We ran DFT-PBEsol on Li7TaO6 (R3) ([1-100] axis strained uniaxially by +1.5%) (remark: doubtful) and found that its m_e* is 2.53 m₀. We ran DFT-PBE on La2PbSnO6 (R-3) ([11-20] axis strained uniaxially by -1.2%) and found that its mean atomic volume is 17 Å³ per atom. When ordered Hf0.5Ti0.5O2 (I41md) ((001) biaxial strain, ε = +1.5%) is calculated with DFT (LDA), the m_e* is 1.14 m₀. We ran optB86b-vdW on CuSn2ZnO4 (P4/nmm) and found that its mean density of states in a window of roughly ±0.4 eV centred on E_F is 0.199 states/eV per atom and its spin polarization around the Fermi energy is -8.20 %. We ran DFT-PBEsol on ordered Hg0.5Zn0.5Te (P2) and found that its formation energy is -0.2 eV/atom. We ran DFT (r2SCAN) on Ni2Cu3 (C2/m) (remark: doubtful: the average over energy may be far from the value at the Fermi level itself, and can even change the other way) and found that its mean density of states in a window of roughly ±0.2 eV centred on E_F is 0.729 states/eV per atom. When MoW3S6Se2 (Cm) (-0.8% uniaxial strain along [001]) is calculated with PET-OMAD-S+D3(BJ) (machine-learned potential), the strain energy is 0.802 meV atom⁻¹ and the axial stress under uniaxial loading (tensile positive) is -1.855 GPa. When In2NTe (R-3m) is calculated with DFT-PBE, the mean atomic volume is 21 Å³ per atom. When Ti3C2Si (P63/mmc) is measured, the volume is 11.96 Å³/atom (diffraction). When Ti3C2Si MAX phase is calculated with DFT (r2SCAN), the mean atomic volume is 12 Å³ per atom. When YInSi2O7 (C2) ([001] axis strained uniaxially by -3%) is calculated with PET-OMat-S (machine-learned potential), the strain energy is 4.322 meV atom⁻¹ and the axial stress under uniaxial loading (tensile positive) is -3.514 GPa. When NbMn2 Laves phase (spin-paired calculation) is calculated with DFT-PBEsol, the mean density of states in a window of roughly ±0.4 eV centred on E_F is 1.506 states/eV per atom. When tetragonal rutile tin(IV) oxide (+2% [100] uniaxial strain, lateral dimensions fixed) is calculated with PBE+D3, the orientationally averaged effective hole mass (harmonic average) is 1.610 m₀. When Ba3SrO2I4 (Cm) ([010] axis strained uniaxially by -3.6%) is calculated with DFT-PBE, the cell parameter a is 15.54 angstrom, the lattice parameter b is 6.570 angstrom, the lattice parameter c is 8.034 angstrom, the density is 4.725 g/cm3, the average distance from each atom to its closest neighbor is 2.882 angstrom and the minimum first-shell distance around O is 2.382 angstrom. We ran DFT-PBEsol on HoPtBi (F-43m) (remark: doubtful) and found that its spin polarization around the Fermi energy is -84.01 %. We ran DFT-PBEsol on TaNb3TiN5 (R3m) (at a pressure of 4 GPa) and found that its mean atomic volume is 10 Å³ per atom. When ordered Mg0.5Zn0.5O (R-3m) is calculated with DFT (r2SCAN), the relative energy vs. the Cm polymorph is -3.41 meV atom⁻¹. When yttrium monoaluminate (YAlO3) (R32) ([0001] axis strained uniaxially by -1%) is calculated with SCAN, the m_e* is 0.55 m₀. Measurements on BiF3 (Fm-3m) find a volume of 12.09 Å³/atom (295 K, diffraction). When bismuth(III) fluoride (BiF3) (Fm-3m) is calculated with DFT-PBE, the mean atomic volume is 12 Å³ per atom. We ran optB88-vdW on HfTe2 (P-3m1) (-1.5% uniaxial strain along [1-100]) (remark: without LO-TO splitting) and found that its highest-frequency Γ mode without LO–TO splitting is 174 cm⁻¹. Experiment gives GaP0.25As0.75 (alloy, F-43m) a band gap of 1.72 eV (film, photoluminescence). When ordered GaP0.25As0.75 (R3m) ([0001] axis strained uniaxially by -4.5%) is calculated with HSE03, the calculated smallest valence-to-conduction band gap at the same k-point is 0.850 eV. When PtAu (P4/mmm) is calculated with PET-OMAD-S (machine-learned potential), the bulk modulus K is 218 GPa. When AlGaAs2 (P1) is calculated with r2SCAN0, the calculated energy band gap is 2.7 eV. When MgZn3S2Se2 (P3m1) is calculated with hybrid DFT (HSE06), the calculated energy band gap is 2.6 eV. Experiment gives NaBeAs (P63/mmc) a volume of 18.85 Å³/atom (diffraction). We ran DFT-PBE on NaBeAs (F-43m) and found that its mean atomic volume is 17 Å³ per atom.